DFT results

Hf₇Nb₂ (P6̄m2, No. 187) by PET-MAD-S 1.6 (machine-learned potential) (remark: without LO-TO splitting) -> highest phonon wavenumber at q = 0 (without LO–TO splitting) 171 cm⁻¹
Zn₂PCl (P3m1, No. 156) by PET-OMat-S (machine-learned potential) (remark: without LO-TO splitting) -> highest phonon wavenumber at q = 0 (without LO–TO splitting) 350 cm⁻¹
AlTaNbMo3 (Cmm2) by PET-OMat-S (machine-learned potential) (remark: without LO-TO splitting) -> highest phonon wavenumber at q = 0 (without LO–TO splitting) 338 cm⁻¹
TaVAsP (Imm2, No. 44) by PET-OMat-S (machine-learned potential) (remark: without LO-TO splitting) -> highest phonon wavenumber at q = 0 (without LO–TO splitting) 375 cm⁻¹
Ru4GeSi3 (R3) by PET-OMat-S (machine-learned potential) (remark: without LO-TO splitting) -> highest phonon wavenumber at q = 0 (without LO–TO splitting) 420 cm⁻¹
Au₂ZnSnSe₄ (I4̄2m, No. 121) by MACE-MPA-0 (machine-learned potential) (remark: without LO-TO splitting) -> highest phonon wavenumber at q = 0 (without LO–TO splitting) 185 cm⁻¹
BiSbTe₃ (R3m, No. 160) by PET-MAD-S 1.6+D3(BJ) (machine-learned potential) (remark: without LO-TO splitting) -> highest phonon wavenumber at q = 0 (without LO–TO splitting) 169 cm⁻¹ [experimental value: BiSbTe3 (alloy, R-3m): highest zone-centre phonon 155.5 cm⁻¹ (Raman)]
YAg₂P₂ (I4/mmm, No. 139) by DFT (PBE) (remark: without LO-TO splitting) -> highest phonon wavenumber at q = 0 (without LO–TO splitting) 291 cm⁻¹
HfZrSnO₆ (P3m1, No. 156) by MACE-MPA-0 (machine-learned potential) (remark: without LO-TO splitting) -> highest phonon wavenumber at q = 0 (without LO–TO splitting) 600 cm⁻¹
ordered In₀.₅Ga₀.₅Sb (P3m1, No. 156) by PBE+D3(BJ) (remark: without LO-TO splitting) -> highest phonon wavenumber at q = 0 (without LO–TO splitting) 222 cm⁻¹
Ni2NCl (P-4m2) by DFT-LDA (remark: without LO-TO splitting) -> highest phonon wavenumber at q = 0 (without LO–TO splitting) 776 cm⁻¹
SnSi₂ (I4̄m2, No. 119) by DFT-LDA (remark: without LO-TO splitting) -> highest phonon wavenumber at q = 0 (without LO–TO splitting) 448 cm⁻¹
wurtzite ZnO (P63mc) by DFT (PBEsol) (remark: without LO-TO splitting) -> highest phonon wavenumber at q = 0 (without LO–TO splitting) 531 cm⁻¹ [experimental value: highest zone-centre phonon 551.7 cm⁻¹ (single crystal, 10 K, inelastic neutron scattering)]
CaCdF₄ (P4/mmm, No. 123), -1.6% equibiaxial strain in (100) by DFT-LDA (remark: doubtful; without LO-TO splitting) -> highest phonon wavenumber at q = 0 (without LO–TO splitting) 420 cm⁻¹
Ga₃N₂Bi (I4̄m2, No. 119) by PET-OMAD-S (machine-learned potential) (remark: without LO-TO splitting) -> highest phonon wavenumber at q = 0 (without LO–TO splitting) 636 cm⁻¹
ordered In₀.₅Ga₀.₅S (P6̄m2, No. 187) by SevenNet-l3i5+D3(BJ) (machine-learned potential) (remark: without LO-TO splitting) -> highest phonon wavenumber at q = 0 (without LO–TO splitting) 307 cm⁻¹
YLuO₃ (P2₁/m, No. 11) by DFT (PBEsol) (remark: without LO-TO splitting) -> highest phonon wavenumber at q = 0 (without LO–TO splitting) 602 cm⁻¹
GaAl₅PAs₅ (Cm, No. 8) by MACE-MPA-0 (machine-learned potential) (remark: without LO-TO splitting) -> highest phonon wavenumber at q = 0 (without LO–TO splitting) 389 cm⁻¹
TaMoPt₂ (Pmm2, No. 25) by MACE-MPA-0 (machine-learned potential) (remark: without LO-TO splitting) -> highest phonon wavenumber at q = 0 (without LO–TO splitting) 169 cm⁻¹
NiAgAl2 (R-3m) by MACE-MPA-0 (machine-learned potential) (remark: without LO-TO splitting) -> highest phonon wavenumber at q = 0 (without LO–TO splitting) 269 cm⁻¹
Li₂O (Pn3̄m, No. 224) by PBE+SOC (remark: without LO-TO splitting) -> highest phonon wavenumber at q = 0 (without LO–TO splitting) 727 cm⁻¹ [experimental value: Li2O (antifluorite, Fm-3m): highest zone-centre phonon 520 cm⁻¹ (powder, Raman spectroscopy)]
2H-SiC (P6₃mc, No. 186), +2.25% shear deformation between [11̄00] and [0001] by DFT (PBEsol) (remark: without LO-TO splitting) -> highest phonon wavenumber at q = 0 (without LO–TO splitting) 826 cm⁻¹ [experimental value: unstrained SiC (3C (zinc blende), F-43m): highest zone-centre phonon 797.5 cm⁻¹ (292 K, FTIR reflectance)]
LiCuBi (F4̄3m, No. 216) by PET-OMat-S (machine-learned potential) (remark: without LO-TO splitting) -> highest phonon wavenumber at q = 0 (without LO–TO splitting) 262 cm⁻¹
rock-salt NbC (Fm-3m) by DFT (PBE) (remark: without LO-TO splitting) -> highest phonon wavenumber at q = 0 (without LO–TO splitting) 511 cm⁻¹ [experimental value: zone-centre TO phonon 17 THz (zone-centre optical mode, TO and LO not distinguished)]
L10 TiGa (P4/mmm), +0.8% biaxial strain in the (001) plane by DFT (PBEsol) (remark: without LO-TO splitting) -> highest phonon wavenumber at q = 0 (without LO–TO splitting) 271 cm⁻¹
Au2Ga2SeTe3 (Fmm2) by PET-MAD-S 1.6 (machine-learned potential) (remark: doubtful: it relaxed to a cell whose proportions differ from the given one's by over 8%; without LO-TO splitting) -> highest phonon wavenumber at q = 0 (without LO–TO splitting) 262 cm⁻¹
ordered Mg₀.₅Zn₀.₅O (Pmc2₁, No. 26) by PET-OMat-S+D3(BJ) (machine-learned potential) (remark: without LO-TO splitting) -> highest phonon wavenumber at q = 0 (without LO–TO splitting) 554 cm⁻¹
Li₂AgAs (Cmcm, No. 63), in the unit cell of Li₂AgSb by MACE-MPA-0 (machine-learned potential) (remark: without LO-TO splitting) -> highest phonon wavenumber at q = 0 (without LO–TO splitting) 301 cm⁻¹
NiZnSn₂ (P3̄m1, No. 164), -3% equibiaxial strain in (0001) by DFT-LDA (remark: without LO-TO splitting) -> highest phonon wavenumber at q = 0 (without LO–TO splitting) 237 cm⁻¹
Al2NP (P3m1), +2.4% uniaxial strain along [1-100], other dimensions held by PW91 (remark: doubtful: the k-mesh, or the interpolation on it, may be too coarse; without LO-TO splitting) -> highest phonon wavenumber at q = 0 (without LO–TO splitting) 620 cm⁻¹
AlAs by PBE+D3(BJ) (remark: without LO-TO splitting) -> highest phonon wavenumber at q = 0 (without LO–TO splitting) 362 cm⁻¹ [experimental value: highest zone-centre phonon 363 cm⁻¹ (zinc blende, Raman)]
CsAu (Pm-3m) by PBE+D3 (remark: without LO-TO splitting) -> highest phonon wavenumber at q = 0 (without LO–TO splitting) 57 cm⁻¹